Simulation summary

silicon carbide (SiC) (P63/mmc, no. 194)
functional: PBE
mass density: 3.900 g/cm^3
average nearest-neighbor distance: 2.044 angstrom
a-axis length: 2.877 angstrom
c-axis length: 4.764 angstrom
minimum pair distance r_min around Si sites: 2.044 angstrom
expt.: SiC (phase not stated): density = 3.2 g/cm³ (fibre)

ZnSn3O4 (P4mm, no. 99)
functional: rev-vdW-DF2
mass density: 5.693 g/cm^3
average nearest-neighbor distance: 2.157 angstrom
a-axis length: 3.869 angstrom
c-axis length: 9.461 angstrom
⟨d_NN⟩ (Zn site, 4-fold coordination): 2.008 angstrom

molybdenum monocarbide (MoC) (P63/mmc, no. 194)
functional: PBE
mass density: 8.533 g/cm^3
average nearest-neighbor distance: 2.207 angstrom
a-axis length: 2.914 angstrom
c-axis length: 5.712 angstrom
⟨d_NN⟩ (C site, 6-fold coordination): 2.207 angstrom
expt.: MoC (phase not stated): density = 8.48 g/cm³ (pycnometry)

SrNbO3 (P4/mbm, no. 127)
functional: PBEsol
mass density: 5.903 g/cm^3
average nearest-neighbor distance: 2.145 angstrom
a-axis length: 5.652 angstrom
c-axis length: 4.025 angstrom
⟨d_NN⟩ (Nb site, 6-fold coordination): 2.012 angstrom

alpha-cesium tin iodide (Pm-3m, no. 221)
functional: r2SCAN
mass density: 4.316 g/cm^3
average nearest-neighbor distance: 3.380 angstrom
a-axis length: 6.243 angstrom
⟨d_NN⟩ (Sn site, 6-fold coordination): 3.121 angstrom
expt.: a = 6.219 Å (α, cubic perovskite, high-temperature phase, stable above 426 K)

antimony (Sb) (Cmce, no. 64)
functional: PBE+D3(BJ)
mass density: 6.813 g/cm^3
average nearest-neighbor distance: 2.878 angstrom
a-axis length: 4.322 angstrom
unit-cell edge length b: 11.98 angstrom
c-axis length: 4.584 angstrom
⟨d_NN⟩ (Sb site, 3-fold coordination): 2.904 angstrom
expt.: Sb (Cmce): a = 4.3, c = 4.7 Å (film, 2.1 nm, LEED, on the paper's own axes); Sb (hexagonal, R-3m): density = 6.69 g/cm³ (293 K)

WPb2 (P6222, no. 180)
functional: PBE
mass density: 14.54 g/cm^3
average nearest-neighbor distance: 2.994 angstrom
a-axis length: 5.570 angstrom
c-axis length: 7.627 angstrom
⟨d_NN⟩ (Pb site, 10-fold coordination): 3.136 angstrom

ZrPtS2Se2 (P3m1, no. 156)
functional: PBE+D3(BJ)
mass density: 6.529 g/cm^3
average nearest-neighbor distance: 2.520 angstrom
a-axis length: 3.660 angstrom
c-axis length: 22.29 angstrom
⟨d_NN⟩ (Zr site, 6-fold coordination): 2.614 angstrom

HTaS3 (R3m, no. 160), pressurized to 2 GPa
functional: r2SCAN
mass density: 4.255 g/cm^3
average nearest-neighbor distance: 1.983 angstrom
⟨d_NN⟩ (H site, 12-fold coordination): 3.306 angstrom

Zn3S2Se (P-3m1, no. 164)
functional: r2SCAN
mass density: 5.505 g/cm^3
average nearest-neighbor distance: 2.560 angstrom
a-axis length: 3.637 angstrom
c-axis length: 8.934 angstrom
⟨d_NN⟩ (Zn site, 6-fold coordination): 2.575 angstrom

LaPb3 (Pm-3m, no. 221)
functional: PBEsol
mass density: 10.88 g/cm^3
average nearest-neighbor distance: 3.450 angstrom
a-axis length: 4.878 angstrom
⟨d_NN⟩ (La site, 12-fold coordination): 3.450 angstrom
expt.: a = 4.906 Å (diffraction)

In2GaAlP4 (Cm, no. 8)
functional: r2SCAN
mass density: 4.087 g/cm^3
average nearest-neighbor distance: 2.411 angstrom
a-axis length: 13.30 angstrom
unit-cell edge length b: 4.006 angstrom
c-axis length: 6.971 angstrom
angle between the a and c axes of the conventional cell: 99.88 °